Calculated properties

WNbP2Cl2 (space group P-6m2), on the lattice of WCrP2Cl2 by rev-vdW-DF2 → electronic DOS in a window of about ±0.2 eV centered on the Fermi energy 0.516 states/eV per atom
ordered Cd0.5Zn0.5P2 (space group F222), at the lattice parameters of CdZnAs4 by PET-OMat-S (machine-learned potential) → Voigt–Reuss–Hill shear modulus 18.65 GPa, polycrystalline Young's modulus (Hill) 41.73 GPa, Poisson's ratio (Hill) 0.119, polycrystalline longitudinal sound velocity 3.553 km s⁻¹, isotropic aggregate VS 2.337 km s⁻¹, ΘD (elastic) 262.5 K
La2Co3 (space group Cmce), -1% (001) biaxial strain by PBEsol → lattice constant a 4.645 Å, lattice constant b 10.03 Å, lattice parameter c 7.779 Å, mass density 8.334 g cm⁻³, mean nearest-neighbour distance 2.560 Å, shortest La–X distance (X in the first shell) 2.866 Å; vs observed: La2Co3 (Cmce): a = 4.853, b = 10.35, c = 7.801 Å (on the paper's own axes)
BaK2S2 (space group P-3m1) by PET-OMAD-S+D3(BJ) (machine-learned potential) → lowest q = 0 optical phonon frequency ν_opt (minus sign if imaginary) 88.93 cm-1
ReSSe (space group R3m) by PBE+D3(BJ) → electronic DOS in a window of about ±0.2 eV centered on the Fermi energy 0.690 states/eV per atom, avg. Fermi velocity vF 3.520 10⁵ m/s, Voigt–Reuss–Hill shear modulus 32.80 GPa, polycrystalline Young's modulus (Hill) 82.37 GPa, stiffness matrix element C11 148.7 GPa, stiffness matrix element C12 9.44 GPa
ordered W0.75Mo0.25Se1.5Te0.5 (space group Pm), under biaxial strain of -2.4% in the (001) plane, other dimensions fixed by PBE+D3(BJ) → mean nearest-neighbour distance 2.550 Å, shortest Se–X distance (X in the first shell) 2.515 Å, first-shell Se bond distance (max.) 2.531 Å
YSc3InN5 (space group R3m) by MACE-MPA-0+D3(BJ) (machine-learned potential) → lowest q = 0 optical phonon frequency ν_opt (minus sign if imaginary) 85.47 cm-1
BiSbS2I2 (space group Pmn21) by r²SCAN+rVV10 → average electron effective mass 0.35 mₑ
CoPtNi2Si4 (space group Pm) by WC → electronic DOS in a window of about ±0.2 eV centered on the Fermi energy 0.281 states/eV per atom
Hg2GeSe4 (space group I-4), +1.5% biaxial strain in the (100) plane, other dimensions held by HSE06@PBE → calculated energy band gap 1.14 eV; vs observed: unstrained Hg2GeSe4 (I-4): optical gap = 1.17 eV (at an unstated temperature, by diffuse reflectance)
MnZn2O3 (space group Cm), at the lattice parameters of CoZn2O3 by PBEsol → mean nearest-neighbour distance 1.953 Å, average distance from the Mn site to its 4 nearest neighbors 1.991 Å
Ti2VTa2C5 (space group R-3m), +0.75% biaxial strain in the (0001) plane by PET-MAD-S 1.6 (machine-learned potential) → volume per atom 10.4 Å³/atom